Computed values

With PBEsol+DMFT, we obtain for CrCo2Al (space group #225) (+2% biaxial strain in the (001) plane, other dimensions held) a largest paramagnetic-state d-shell local moment at long times of 2.476 μ_B and a maximum equal-time d-shell moment of 3.005 μ_B.

Calculations on RhIn6 (space group #123) (on the lattice of NiIn6) with HISS+SOC yield an electronic DOS in a window of about ±0.2 eV centered on the Fermi energy of 0.460 states/eV per atom.

With PBEsol, we obtain for CoAgTe4 (space group #10) (at 1.5 GPa) (remark: without LO-TO splitting) a highest-frequency Γ mode without LO–TO splitting of 247 cm-1.

Calculations on Sr2Sn3O8 (space group #12) with r2SCAN yield a me* of 0.36 m_0.

With PBEsol, we obtain for HfTaTi4 (space group C2/m) an electronic DOS in a window of about ±0.4 eV centered on the Fermi energy of 1.192 states/eV per atom and a highest zone-center phonon frequency of the computed cell of 269.0 cm-1.

Calculations on BaLuAgSe3 (space group Cmcm) with r2SCAN (remark: without LO-TO splitting) yield a highest-frequency Γ mode without LO–TO splitting of 184 cm-1.

With PBEsol, we obtain for B4N3P (space group #8) (-1.5% biaxial strain in the (001) plane) a mean atomic volume of 7.1 Å^3/atom.

With r2SCAN, we obtain for Sc2FeCuCo4C2 (space group #139) (at 2 GPa) an electronic DOS in a window of about ±0.2 eV centered on the Fermi energy of 0.562 states/eV per atom.

Calculations on MoPdSe4 (space group P21/c) with r2SCAN yield a mean atomic volume of 19.6 Å^3/atom.

Calculations on Bi2O2S (bismuth oxysulphide) (space group #164) (-1% biaxial strain in the (0001) plane) with r2SCAN yield a calculated minimum direct band gap of 2.389 eV.

With r2SCAN+SOC, we obtain for NbPd2 (space group #71) (at 4 GPa) a mean atomic volume of 15.3 Å^3/atom.

Calculations on ScLaAgCu (space group #216) with MGGAC yield an electronic DOS in a window of about ±0.2 eV centered on the Fermi energy of 0.857 states/eV per atom.

Calculations on V2NSb (space group #194) (on the lattice of V2NAs) with PBEsol+DMFT yield a largest paramagnetic-state d-shell local moment at long times of 0.310 μ_B, a maximum equal-time d-shell moment of 1.809 μ_B and a quasiparticle mass enhancement 1/Z of 1.353.

Calculations on SrAuGa3 (space group #107) with SevenNet-l3i5 (machine-learned potential) yield a bulk elastic modulus of 57 GPa.

Calculations on Mg2SCl2 (space group #164) with r2SCAN+D3(BJ) yield a mean atomic volume of 20.0 Å^3/atom.

Calculations on LaLuCu2O4 (space group P-3m1) with HSE06 yield a calculated minimum direct band gap of 4.061 eV.

Calculations on wurtzite zinc(II) oxide (+1% uniaxial strain along [1-100], other dimensions held) with r2SCAN (remark: without LO-TO splitting) yield a highest-frequency Γ mode without LO–TO splitting of 536 cm-1. Experiment gives unstrained ZnO (P63mc) a highest zone-centre phonon of 551.7 cm⁻¹ (single crystal, 10 K, inelastic neutron scattering).

With rVV10, we obtain for TiBr2Cl (space group #1) a lowest zone-center optical phonon frequency (negative if imaginary) of 62.84 cm-1.

Calculations on VTiTaO6 (space group #102) with PBEsol+DMFT yield a calculated Eg of 1.27 eV.

Calculations on TiFe2Cr (space group #123) with PBEsol (remark: without LO-TO splitting) yield a highest-frequency Γ mode without LO–TO splitting of 317 cm-1.

Calculations on Ga3PO7 (space group #160) with PBEsol (remark: without LO-TO splitting) yield a highest-frequency Γ mode without LO–TO splitting of 1109 cm-1.

With r2SCAN, we obtain for Sc6AlN7 (space group #71) a calculated Eg of 0.53 eV.

With r2SCAN, we obtain for Ta2Nb3CN4 (space group P3m1) an enthalpy of formation of -1.14 eV atom⁻¹.

Calculations on CaRuNiO6 (space group P312) with PBEsol yield an enthalpy of formation of -1.36 eV atom⁻¹.